First-principles data

* RbAgPtF$_6$ (space group P312): DFT (PBEsol) theoretical band gap E$_g$ 2.11 eV
* Pb$_2$Ti$_3$O$_8$ (space group C2/m): optB86b-vdW (remark: doubtful: it includes the strain energy of another functional's geometry) formation energy -2.68 eV atom⁻¹
* CeNiAlSn3 (space group Cmcm): MACE-MPA-0 (machine-learned potential) softest optical mode frequency at q = 0 (negative if unstable) 49.20 cm-1
* TaRh (space group P4/nmm): r2SCAN+rVV10 (remark: doubtful: it includes the strain energy of another functional's geometry) formation energy -0.43 eV atom⁻¹
* Mg$_4$ZnSeTe$_4$ (space group I$\bar{4}$m2): PET-OMAD-S (machine-learned potential) bulk modulus B 39 GPa
* Na$_2$MgZrSeS$_3$ (space group C2/m), ordering with C2/m symmetry, 44% of pairs unlike: WC (remark: doubtful: it includes the strain energy of another functional's geometry) energy relative to the Pm ordering 0.246 meV atom⁻¹
* WB$_2$ (space group R$\bar{3}$m): optB86b-vdW cell volume per atom 9.6 A^3/atom; vs experiment: WB2 (P6/mmm): volume 8.03 Å³/atom (diffraction)
* Pt$_2$Ni$_3$Al$_5$ (space group C2/m), +1.5% (001) biaxial strain: r2SCAN+SOC electronic density of states near the Fermi level (within about 0.2 eV) 0.379 states/eV per atom
* Ta$_2$PtSi$_2$ (space group Immm): r2SCAN meta-GGA electronic density of states near the Fermi level (within about 0.2 eV) 0.285 states/eV per atom, G$_{VRH}$ 115.8 GPa, modulus of elasticity (Hill average) 298.7 GPa, ν$_{VRH}$ 0.290, longitudinal wave velocity of the polycrystalline aggregate 5.393 km/s, polycrystalline transverse sound velocity 2.932 km/s
* NbWB$_2$ (space group Amm2): OFR2 electronic density of states near the Fermi level (within about 0.2 eV) 0.366 states/eV per atom, ⟨v$_F$⟩ 5.939 10⁵ m/s
* GeSi$_7$C$_2$ (space group Imm2): r2SCAN+SOC electronic density of states near the Fermi level (within about 0.2 eV) 0.051 states/eV per atom
* β-Nb$_2$C (space group P$\bar{3}$1m), [11$\bar{2}$0] axis strained uniaxially by -3%: HSE06 hybrid DFT theoretical band gap E$_g$ 0.00 eV; vs experiment: unstrained NbC0.5 (alloy, orthorhombic): band gap 0 eV (a metal, no gap)
* Fe$_8$Au (space group Immm), ferromagnetic (001) planes stacked antiferromagnetically: DFT-LDA magnetic moment 0.00 μB per atom
* Ta$_5$Pd (space group P4/mmm): EAM (force field) (remark: without LO-TO splitting) highest-frequency Γ mode without LO–TO splitting 153 cm-1
* SiAsS$_3$ (space group C2/m): LDA (VWN) (remark: doubtful) effective mass of electrons 0.54 m₀
* MoMn$_2$Al$_5$ (space group I4/mmm), [100] axis strained uniaxially by -3%: r2SCAN meta-GGA cell volume per atom 14.0 A^3/atom
* NbIr$_2$ (space group Fd$\bar{3}$m): HSE06 hybrid DFT softest optical mode frequency at q = 0 (negative if unstable) -116.3 cm-1
* WCo$_3$ (space group R$\bar{3}$m): BEEF-vdW (remark: doubtful: it includes the strain energy of another functional's geometry) formation energy -0.02 eV atom⁻¹
* PdAl$_2$ (space group Fm$\bar{3}$m), -1.5% (110) biaxial strain: DFT (PBEsol) cell volume per atom 16.8 A^3/atom
* Cu2Co3In3 (space group P-62m): PET-OMat-S (machine-learned potential) softest optical mode frequency at q = 0 (negative if unstable) -42.94 cm-1
* ScInAl$_2$N$_4$ (space group P3m1), [0001] axis strained uniaxially by -2%: DFT (PBEsol) mean strain normal to the load axis 0.618 %
* RbSbSeTe (space group R3m): r2SCAN meta-GGA cell volume per atom 34.2 A^3/atom
* SrV$_2$Al$_9$ (space group P6/mmm): PBEsol+DMFT largest persistent d-electron local moment in the paramagnet 0.330 μB, largest equal-time local magnetic moment of any d shell 1.932 μB, quasiparticle mass renormalisation 1.201
* Rb$_3$K$_2$LiSb$_2$ (space group R$\bar{3}$m): HSE06 hybrid DFT theoretical minimum direct band gap 1.328 eV, directionally averaged hole effective mass (harmonic mean) 1.208 m₀
* La2Zr2O7 (space group Fd-3m), +1.2% biaxial strain in the (111) plane: HSE06 hybrid DFT lattice parameter a 10.84 Å, volumetric mass density 5.971 g/cm^3, mean nearest-neighbour (NN) spacing 2.166 Å, minimum first-shell distance around La 2.330 Å, longest La–X distance (X = first-shell neighbor) 2.672 Å, ε$_⊥$ (normal to the (111) plane) -0.854 %; vs experiment: unstrained La2Zr2O7 (Fd-3m): a = 10.793 Å (298 K); unstrained La2Zr2O7 (pyrochlore, Fd-3m): density 6 g/cm³ (theoretical density from XRD lattice parameter, X-ray diffraction)
* nickeline (NiAs), under biaxial strain of +2.25% in the (0001) plane, other dimensions fixed: DFT (PBEsol) electronic density of states near the Fermi level (within about 0.2 eV) 0.640 states/eV per atom, ⟨v$_F$⟩ 5.118 10⁵ m/s, strain energy 13.93 meV atom⁻¹, mean in-plane normal stress in the tension-positive convention 6.817 GPa
* SrY2Se4 (space group P2/m): HSE06 hybrid DFT theoretical band gap E$_g$ 2.11 eV
* MnRu2In3 (space group P4/mmm): r2SCAN meta-GGA magnetic moment 0.63 μB per atom
* KNaZn$_3$O$_4$ (space group Cm), +1.5% (001) biaxial strain: r2SCAN meta-GGA strain energy 1.886 meV atom⁻¹, mean in-plane normal stress in the tension-positive convention 1.528 GPa
* Zn$_5$MnPt$_6$ (space group Immm): DFT (PBEsol) (remark: not the ground state; without LO-TO splitting) highest-frequency Γ mode without LO–TO splitting 235 cm-1
* In$_2$O$_3$ (space group Pnma): AK13 theoretical band gap E$_g$ 1.21 eV; vs experiment: In2O3 (bixbyite, Ia-3): band gap 2.9 eV (direct)
* LaYSbP (space group R3m): HISS elastic stiffness constant C$_{33}$ 121.7 GPa, elastic stiffness constant C$_{44}$ 59.59 GPa, ν$_{VRH}$ 0.237, longitudinal wave velocity of the polycrystalline aggregate 4.898 km/s, polycrystalline transverse sound velocity 2.874 km/s, θ$_D$ from the mean sound velocity 310.4 K